When CdCrSi4O10 (P4/ncc) is calculated with LDA+U, the largest spin moment on one atom is 3.660 μB.

We ran rVV10 on C8H20AsLiO4 (C2/c, #15) (remark: doubtful: the result may have an error that comes from the set-up or the analysis) and found that its largest spin moment on one atom is 0.992 μB.

We ran PBEsol+SOC on ordered K0.5Rb0.5UO3 (Fm-3m, #225) (+3% [111] uniaxial strain) and found that its largest spin moment on one atom is 0.825 μB and its largest orbital moment on one atom, in size is 0.994 μB.

We ran HISS on RhC4N2H4Br2 (Cmmm) and found that its largest spin moment on one atom is 0.690 μB.

When V3Se2Te4 (P-6m2) is calculated with v2-sregTM, the largest spin moment on one atom is 1.159 μB.

When LaCoO3 (P4/mbm, #127) is calculated with DFT (r2SCAN) (remark: doubtful), the largest spin moment on one atom is 0.054 μB.

When CuCoP2O7 (C2, #5) (pressurized to 16 GPa) is calculated with r2SCAN0, the largest spin moment on one atom is 2.748 μB.

In experiments on MnO2 (P42/mnm), the ordered moment is 2.34 μB (for Mn). We ran hybrid DFT (HSE06) on α-MnO2 (remark: not the ground state) and found that its largest spin moment on one atom is 3.007 μB.

When BiVCl6 (R-3, #148) is calculated with HSEsol, the largest spin moment on one atom is 1.877 μB.

We ran hybrid DFT (HSE06) on SrMnAs2 (I4/mmm, #139) (pressurized to 1.5 GPa) and found that its largest spin moment on one atom is 3.891 μB.

When CdMnTe2 (R3m, #160) is calculated with rSCAN (remark: not the ground state), the largest spin moment on one atom is 4.436 μB.

In experiments on CoF2 (rutile, P42/mnm), the ordered moment is 2.57 μB (powder, for Co, neutron diffraction). When CoF2 (Pa-3, #205) (collinear uudd ordering) is calculated with DFT (r2SCAN), the largest spin moment on one atom is 2.677 μB.

When YCuF6 (R-3) is calculated with rSCAN, the largest spin moment on one atom is 1.188 μB.

We ran DFT-PBEsol on SrVF6 (R-3m) and found that its largest spin moment on one atom is 0.955 μB.

When A-type Ce2O3 ((11-20) plane strained biaxially by -1.5%) is calculated with hybrid DFT (HSE06), the largest spin moment on one atom is 0.971 μB.

We ran PBE0 on NaPuCO5 (P63/mmc) (+3.6% biaxial strain in the (11-20) plane, other dimensions held) and found that its largest spin moment on one atom is 2.432 μB.

We ran hybrid DFT (HSE06) on CaCrCoC2 (I-4m2) (spins up-up-down) (remark: doubtful) and found that its largest spin moment on one atom is 1.753 μB.

When Cs2CrClBr5 (I4mm, #107) ((001) plane strained biaxially by -1.2%) is calculated with hybrid DFT (HSE06), the largest spin moment on one atom is 3.041 μB.

We ran hybrid DFT (HSE06) on Ca2RuAsO6 (C2/m, #12) and found that its largest spin moment on one atom is 0.826 μB.

When SrMg2NiF8 (P2/m) (spins up-up-down) is calculated with mTASK, the largest spin moment on one atom is 1.853 μB.

We ran DFT-PBEsol on Hf5Mn4Ru (P4/mmm, #123) and found that its largest spin moment on one atom is 0.848 μB.

We ran vdW-DF on KRuO3 (P21/c) (remark: doubtful: the k-mesh, or the interpolation on it, may be too coarse) and found that its largest spin moment on one atom is 0.149 μB.

We ran DFT-PBE on ordered BaFe2P1.5Sb0.5 (Amm2, #38) and found that its largest spin moment on one atom is 0.000 μB.

We ran hybrid DFT (HSE06) on Sc2FeVO6 (R3) (-1.6% biaxial strain in the (0001) plane) and found that its largest spin moment on one atom is 4.125 μB, its energy relative to the unstrained cell is 6.969 meV/atom and its mean in-plane stress, positive in tension is -6.533 GPa.